Computed values

hexagonal MoP by r2SCAN meta-GGA => C33 513.5 GPa, C44 173.9 GPa, Poisson's ratio ν_H in the Hill approximation 0.239, polycrystalline P-wave velocity 7.613 km s⁻¹, S-wave velocity of the polycrystalline material 4.460 km s⁻¹, Debye temperature (elastic) 604.7 K; vs experimental value: Debye temperature 573 K (hexagonal WC-type, single crystal, calorimetric, specific heat)
Sc4Te3 (R-3m) by rVV10 => C33 89.88 GPa, C44 40.30 GPa, Poisson's ratio ν_H in the Hill approximation 0.283, polycrystalline P-wave velocity 4.392 km s⁻¹, S-wave velocity of the polycrystalline material 2.416 km s⁻¹, Debye temperature (elastic) 268.9 K
Sc-Ir-Ni compound Sc2IrNi3 (No. 166) by DFT (PBEsol) => C33 307.9 GPa, C44 72.02 GPa, Poisson's ratio ν_H in the Hill approximation 0.320, polycrystalline P-wave velocity 5.531 km s⁻¹, S-wave velocity of the polycrystalline material 2.844 km s⁻¹, Debye temperature (elastic) 393.9 K
KNaLi2Se2 (P4mm) by DFT (PBEsol) => C33 36.31 GPa, C44 12.93 GPa, 50th-percentile optical transition energy 5.700 eV, Poisson's ratio ν_H in the Hill approximation 0.270, polycrystalline P-wave velocity 4.055 km s⁻¹, S-wave velocity of the polycrystalline material 2.275 km s⁻¹
LiGaSe2 (P-4m2) by DFT (PBEsol) => C33 55.24 GPa, C44 15.85 GPa, Poisson's ratio ν_H in the Hill approximation 0.321, polycrystalline P-wave velocity 3.866 km s⁻¹, S-wave velocity of the polycrystalline material 1.986 km s⁻¹, Debye temperature (elastic) 233.9 K
V3AlC2 (P63/mmc) by DFT (PBEsol) => C33 388.8 GPa, C44 171.8 GPa, Poisson's ratio ν_H in the Hill approximation 0.194, polycrystalline P-wave velocity 9.029 km s⁻¹, S-wave velocity of the polycrystalline material 5.566 km s⁻¹, Debye temperature (elastic) 829.9 K
ordered Sr0.5Ca0.5WO4 (No. 82) by DFT (PBEsol) => C33 114.1 GPa, C44 29.68 GPa, Poisson's ratio ν_H in the Hill approximation 0.312, polycrystalline P-wave velocity 4.336 km s⁻¹, S-wave velocity of the polycrystalline material 2.264 km s⁻¹, Debye temperature (elastic) 315.9 K
beryllium silver tin sulfide BeAg2SnS4 (No. 121) by DFT-LDA => C33 114.7 GPa, C44 30.77 GPa, Poisson's ratio ν_H in the Hill approximation 0.362, polycrystalline P-wave velocity 4.708 km s⁻¹, S-wave velocity of the polycrystalline material 2.190 km s⁻¹, Debye temperature (elastic) 271.1 K
magnesium rhodium nickel carbide MgRh2NiC (No. 123) by DFT-LDA => C33 371.9 GPa, C44 76.48 GPa, Poisson's ratio ν_H in the Hill approximation 0.300, polycrystalline P-wave velocity 6.631 km s⁻¹, S-wave velocity of the polycrystalline material 3.547 km s⁻¹, Debye temperature (elastic) 515.3 K
Ni-Cu-Zn compound NiCu6Zn (No. 123) by DFT (PBEsol) => C33 210.9 GPa, C44 98.31 GPa, Poisson's ratio ν_H in the Hill approximation 0.337, polycrystalline P-wave velocity 5.208 km s⁻¹, S-wave velocity of the polycrystalline material 2.582 km s⁻¹, Debye temperature (elastic) 383.6 K
scandium sulfide Sc3S4 (No. 139) by HSE06 hybrid DFT => C33 200.7 GPa, C44 46.99 GPa, Poisson's ratio ν_H in the Hill approximation 0.224, polycrystalline P-wave velocity 7.295 km s⁻¹, S-wave velocity of the polycrystalline material 4.351 km s⁻¹, Debye temperature (elastic) 532.5 K
Mg-Ir-Au compound Mg6Ir2Au (No. 164) by DFT (PBEsol) => C33 165.8 GPa, C44 12.45 GPa, Poisson's ratio ν_H in the Hill approximation 0.390, polycrystalline P-wave velocity 3.788 km s⁻¹, S-wave velocity of the polycrystalline material 1.606 km s⁻¹, Debye temperature (elastic) 211.1 K
tin scandium selenide SnSc2Se4 (No. 166) by rVV10 => C33 54.29 GPa, C44 12.14 GPa, Poisson's ratio ν_H in the Hill approximation 0.290, direction-averaged hole mass m_h (harmonic mean) 0.612 m_0
tantalum nickel carbide Ta8Ni3C (No. 89) by DFT (PBEsol) => C33 404.9 GPa, C44 122.8 GPa, Poisson's ratio ν_H in the Hill approximation 0.296, polycrystalline P-wave velocity 5.067 km s⁻¹, S-wave velocity of the polycrystalline material 2.728 km s⁻¹, Debye temperature (elastic) 371.0 K
sodium zinc oxide Na2ZnO2 (No. 139) by DFT (PBEsol) => C33 171.5 GPa, C44 11.58 GPa, Poisson's ratio ν_H in the Hill approximation 0.297, polycrystalline P-wave velocity 4.879 km s⁻¹, S-wave velocity of the polycrystalline material 2.620 km s⁻¹, Debye temperature (elastic) 358.8 K
LaAuZn2Sn (I4mm) by DFT (PBEsol) => C33 106.3 GPa, C44 31.37 GPa, Poisson's ratio ν_H in the Hill approximation 0.346, polycrystalline P-wave velocity 3.686 km s⁻¹, S-wave velocity of the polycrystalline material 1.789 km s⁻¹, Debye temperature (elastic) 215.4 K
scandium copper silicide ScCuSi (No. 194) by DFT (PBEsol) => C33 123.4 GPa, C44 78.70 GPa, Poisson's ratio ν_H in the Hill approximation 0.237, polycrystalline P-wave velocity 6.588 km s⁻¹, S-wave velocity of the polycrystalline material 3.866 km s⁻¹, Debye temperature (elastic) 512.6 K
gold iridium oxide AuIrO2 (No. 194) by DFT (PBEsol) => C33 321.8 GPa, C44 27.94 GPa, Poisson's ratio ν_H in the Hill approximation 0.396, polycrystalline P-wave velocity 4.370 km s⁻¹, S-wave velocity of the polycrystalline material 1.813 km s⁻¹, Debye temperature (elastic) 260.0 K
rubidium sodium palladium carbide RbNaPdC2 (No. 156) by DFT (PBEsol) => C33 289.5 GPa, C44 4.60 GPa, Poisson's ratio ν_H in the Hill approximation 0.357, polycrystalline P-wave velocity 3.990 km s⁻¹, S-wave velocity of the polycrystalline material 1.880 km s⁻¹, Debye temperature (elastic) 222.4 K
Y-Pd-Cd compound Y3PdCd2 (No. 123) by HSE06 hybrid DFT => C33 85.40 GPa, C44 35.32 GPa, Poisson's ratio ν_H in the Hill approximation 0.296, polycrystalline P-wave velocity 4.015 km s⁻¹, S-wave velocity of the polycrystalline material 2.162 km s⁻¹, Debye temperature (elastic) 246.7 K
ordered Mg0.5Zn1.5Ag (No. 191) by DFT (PBEsol) => C33 181.0 GPa, C44 36.28 GPa, Poisson's ratio ν_H in the Hill approximation 0.297, polycrystalline P-wave velocity 4.503 km s⁻¹, S-wave velocity of the polycrystalline material 2.421 km s⁻¹, Debye temperature (elastic) 314.5 K
barium ruthenium zinc nitride Ba2RuZnN (No. 123) by DFT (PBEsol) => C33 286.9 GPa, C44 21.03 GPa, Poisson's ratio ν_H in the Hill approximation 0.296, polycrystalline P-wave velocity 4.041 km s⁻¹, S-wave velocity of the polycrystalline material 2.176 km s⁻¹, Debye temperature (elastic) 250.2 K
Y-V-Ir compound Y2VIr3 (No. 166) by DFT (PBEsol) => C33 327.7 GPa, C44 48.22 GPa, Poisson's ratio ν_H in the Hill approximation 0.322, polycrystalline P-wave velocity 4.792 km s⁻¹, S-wave velocity of the polycrystalline material 2.456 km s⁻¹, Debye temperature (elastic) 316.4 K
Rb-Sr-Ca compound RbSr2Ca3 (No. 123) by DFT (PBEsol) => C33 16.43 GPa, C44 9.04 GPa, c-axis Drude plasma frequency 2.060 eV, (ρλ)_avg over directions 29.16 10⁻¹⁶ Ω m², bulk resistivity × MFP, c direction 35.08 10⁻¹⁶ Ω m², Poisson's ratio ν_H in the Hill approximation 0.266